Simulation summary

Compound & Space group & Case & Theory & Remark & E_form [eV atom⁻¹] & experiment \\
\hline
Cs2AgCuO2 & C2/m, monoclinic & - & GGA-PBE & - & -0.95 & - \\
Cs2RbPb3I9 & P-3m1, trigonal & - & PET-OMAD-S (machine-learned potential) & - & -1.10 & - \\
hafnium silicate & I-4m2, tetragonal & - & GGA-PBEsol & - & -3.03 & HfSiO4 (I41/amd): formation enthalpy -2050 kJ/mol, or -3.542 eV/atom (powder, 298 K, drop solution calorimetry) \\
BaCu2As2 & I4/mmm, tetragonal & - & GGA-PBE & - & -0.53 & - \\
AlB7N8 & Imm2, orthorhombic & - & vdW-DF & doubtful: it includes the strain energy of another functional's geometry & -1.23 & - \\
IrNi3Si4 & Pm & - & GGA-PBE & - & -0.55 & - \\
Ac2ZnSn & Fm-3m, cubic & - & LAK & doubtful: it includes the strain energy of another functional's geometry & -0.44 & - \\
Cs2Na2PBr & P4mm, tetragonal & - & PET-MAD-S 1.6 (machine-learned potential) & - & -0.95 & - \\
FeCo2Pt & C2/m, monoclinic & - & GGA-PBEsol & - & 0.09 & - \\
BeCdNCl & P3m1 & - & WC & - & -0.39 & - \\
ScPtNiSi2 & I4mm, tetragonal & - & GGA-PBEsol & - & -0.80 & - \\
La3YO6 & P3m1, trigonal & - & MACE-MPA-0 (machine-learned potential) & - & -3.59 & - \\
NbTiN2 & P-6, hexagonal & - & LDA & doubtful: it includes the strain energy of another functional's geometry & -1.87 & - \\
In4PAs2Sb & I-42m, tetragonal & - & PET-OMAD-S (machine-learned potential) & - & -0.16 & - \\
InGa2Sb3As2P4 & P1, triclinic & - & GGA-PBEsol & - & 0.04 & - \\
Pb2HfTiO6 & R3m, rhombohedral & - & SevenNet-0 (machine-learned potential) & - & -2.47 & - \\
Ho2CoGe2 & C2/m & - & GGA-PBE & - & -0.75 & - \\
HfMo2N3 & P-3m1, trigonal & - & r²SCAN+rVV10 & doubtful: it includes the strain energy of another functional's geometry & -0.87 & - \\
ZnTeO4 & P2/c & - & GGA-PBE & - & -1.09 & - \\
La2Rh2Cd & P4/mbm & - & GGA-PBEsol & - & -0.58 & - \\
Sn4Se4TeS3 & - & sheet & PET-MAD-S 1.6 (machine-learned potential) & - & -0.39 & - \\
BaSrZrTiO6 & Pmm2, orthorhombic & - & SevenNet-l3i5 (machine-learned potential) & - & -3.16 & - \\
CsHgSb & P63/mmc & - & GGA-PBE & - & -0.39 & - \\
PdNiGeSi & Pmc21, orthorhombic & - & GGA-PBEsol & - & -0.50 & - \\
GaAlP2 & P3m1 & - & r²SCAN & doubtful: it includes the strain energy of another functional's geometry & -0.62 & - \\
LaAlSc2O6 & P-3m1 & - & r²SCAN & - & -3.34 & - \\
Be2InN2Cl & P-6m2, hexagonal & - & PET-MAD-S 1.6+D3(BJ) (machine-learned potential) & - & -0.56 & - \\
PtZnGe2 & Pnnm, orthorhombic & - & GGA-PBEsol & - & -0.21 & - \\
strontium nitride bromide & R-3m, rhombohedral & - & PET-MAD-S 1.6 (machine-learned potential) & - & -1.59 & - \\
Re4S3Te5 & P3m1 & - & rVV10 & - & 0.08 & - \\
HfSnO4 & P4/mmm & - & revPBE & doubtful: it includes the strain energy of another functional's geometry & -2.15 & - \\
ordered HfSe1.5Te0.5 & P-3m1, trigonal & - & r²SCAN & doubtful: it includes the strain energy of another functional's geometry & -1.40 & - \\